crystal & symmetry & case & functional & remark & result & measured \\
\hline
SnSSe & Cm, monoclinic & (100) biaxial strain, ε = -1.2% & PBE+D3(BJ) & - & calculated band-gap energy 0.67 eV & SnSSe (alloy, P-3m1): band gap = 1.59 eV (nanostructure, diffuse reflectance) \\
ScGaAl$_2$N$_4$ & P3m1, trigonal & - & DFT-PBE & - & volume per atom 11.9 Å3/atom & - \\
HfCrN$_2$ & P$\bar{6}$, hexagonal & lattice fixed to that of HfMoN$_2$ & DFT-PBEsol & - & electronic density of states near the Fermi level (within about 0.4 eV) 0.517 states/eV per atom & - \\
K$_2$ClBr & R$\bar{3}$m, rhombohedral & (0001) biaxial strain, ε = +0.5% & DFT-r2SCAN & doubtful & harmonic mean of the directional hole effective masses 1.844 m₀ & - \\
Sr$_2$TiSnO$_6$ & P4/mmm, tetragonal & - & MACE-MPA-0 (machine-learned potential) & - & elastic stiffness c44 89.11 GPa; Hill-averaged Poisson ratio 0.247; polycrystalline longitudinal elastic wave velocity v$_l$ 7.095 km/s; transverse sound velocity v$_t$ of the polycrystalline aggregate 4.112 km/s; Θ$_D$ (elastic) 577.3 K & - \\
Y$_2$Te$_2$S & - & freestanding sheet, lattice fixed to that of Bi$_2$Te$_2$S & DFT-HSE06 & - & calculated E$_g$ (direct) 2.276 eV & - \\
Ni$_2$CoSn & F$\bar{4}$3m, cubic & - & MACE-MPA-0 (machine-learned potential) & not the ground state & volume per atom 13.0 Å3/atom & - \\
PbCdS2O6 & Pm & - & DFT-PBEsol & - & calculated E$_g$ (direct) 3.188 eV & - \\
chalcopyrite zinc tin diarsenide & - & - & mBJ & - & calculated E$_g$ (direct) 0.737 eV & band gap = 0.7 eV (polycrystal, thermal gap from Arrhenius slope of high-temperature conductivity) \\
Ag3Cu3Sn2 & Pm & - & DFT-r2SCAN & - & electronic density of states near the Fermi level (within about 0.2 eV) 0.243 states/eV per atom & - \\
YFeS$_3$ & Pm$\bar{3}$m, cubic & lattice fixed to that of LaFeS$_3$ & DFT-PBEsol & - & electronic density of states near the Fermi level (within about 0.2 eV) 0.864 states/eV per atom; spin polarization ratio near the Fermi energy -69.77 %; max. atomic spin moment m$_s$ 2.243 Bohr magnetons & - \\
CrB2C2 & Pnnm & - & DFT-PBE & - & enthalpy of formation -0.03 eV per atom & - \\
Zr$_2$TiVSi$_4$ & Pmm2, orthorhombic & - & DFT-PBEsol & - & enthalpy of formation -0.58 eV per atom & - \\
ZnAl$_2$S$_2$Se$_2$ & Cmm2, orthorhombic & - & SevenNet-0+D3(BJ) (machine-learned potential) & - & enthalpy of formation -0.96 eV per atom & - \\
ilmenite CdTiO3 & R-3 & -2% biaxial strain in the (0001) plane & DFT (LDA) & - & elastic strain energy 10.49 meV atom⁻¹; mean biaxial stress (tension positive) -7.401 GPa & - \\
BaCaTi$_2$O$_6$ & P4/mmm, tetragonal & uniaxial strain ε = +0.5% along [110] & PET-OMAD-S (machine-learned potential) & - & elastic strain energy 0.263 meV atom⁻¹; σ (uniaxial, tension positive) 1.392 GPa & - \\
Ta$_3$CN$_2$ & Pmm2, orthorhombic & - & DFT-PBEsol & - & electronic density of states near the Fermi level (within about 0.4 eV) 0.233 states/eV per atom & - \\
AgIn & P-6m2 & +4.5% biaxial strain in the (0001) plane & PET-OMat-S (machine-learned potential) & - & volume per atom 22.4 Å3/atom & - \\
hcp Rh & P63/mmc & - & DFT-r2SCAN & - & minimum optical phonon frequency ω$_{min}$ at the Γ point (imaginary modes negative) 151.4 1/cm & - \\
WMoS$_4$ & - & freestanding sheet, under an in-plane biaxial strain of +4% & GFN1-xTB (tight binding) & - & elastic strain energy 34.58 meV atom⁻¹; mean in-plane 2D stress (positive = tensile) 4.244 N/m & - \\
SiC$_7$ & P$\bar{6}$m2, hexagonal & - & PBE+D3(BJ) & - & a 2.659 Å; unit-cell parameter c 13.44 Å; density ρ 2.263 g/cm3; average nearest-neighbor distance ⟨d$_{NN}$⟩ 1.535 Å & - \\
diarsenic trisulfide & - & freestanding sheet & PBEsol+D3 & - & VBM depth below vacuum 5.78 eV & - \\
Ge$_3$Si$_3$N$_8$ & P$\bar{6}$, hexagonal & - & DFT-r2SCAN & - & calculated band-gap energy 3.74 eV & - \\
Li$_6$MgO$_4$ & P6$_3$mc, hexagonal & - & DFT-HSE06 & - & calculated E$_g$ (direct) 5.918 eV & - \\
VMoCl$_6$ & P$\bar{3}$1m, trigonal & - & DFT-HSE06 & - & magnetic moment per atom 0.62 Bohr magnetons per atom & - \\
Co$_2$Ni$_5$ & Immm, orthorhombic & uniaxial strain ε = +1% along [100] & PET-OMat-S (machine-learned potential) & - & elastic strain energy 0.854 meV atom⁻¹; σ (uniaxial, tension positive) 2.472 GPa & - \\
GeSSe & - & freestanding sheet, lattice fixed to that of SnSSe & HSE06@PBE & - & calculated E$_g$ (direct) 1.335 eV & - \\
cubic strontium zirconium oxide & - & - & DFT (LDA) & - & effective mass of electrons 0.47 m₀ & - \\
Cr$_3$Fe$_3$Ni$_2$C$_2$ & P$\bar{4}$m2, tetragonal & - & DFT-PBEsol & doubtful & electronic density of states near the Fermi level (within about 0.2 eV) 1.062 states/eV per atom; spin polarization ratio near the Fermi energy -19.86 %; max. atomic spin moment m$_s$ 1.661 Bohr magnetons & - \\
WC-type tantalum(III) nitride & - & uniaxial strain ε = +1.6% along [1$\bar{1}$00] & DFT-PBEsol & - & a 2.958 Å; unit-cell parameter c 2.867 Å; density ρ 15.05 g/cm3; average nearest-neighbor distance ⟨d$_{NN}$⟩ 2.218 Å; minimum first-shell distance around Ta 2.218 Å; maximum distance from Ta to its first-shell neighbors 2.234 Å & unstrained TaN (WC type, P-6m2): a = 2.936, c = 2.886 Å; unstrained TaN (phase not stated): density = 13.7 g/cm³ (bulk) \\
G-phase Zr$_6$Co$_7$Al$_{16}$ & - & uniaxial strain ε = +0.5% along [001] & DFT-PBEsol & - & volume per atom 14.6 Å3/atom & - \\
PtNi$_3$Cu$_2$Al$_4$ & P3m1, trigonal & - & DFT-r2SCAN & - & electronic density of states near the Fermi level (within about 0.2 eV) 0.495 states/eV per atom & - \\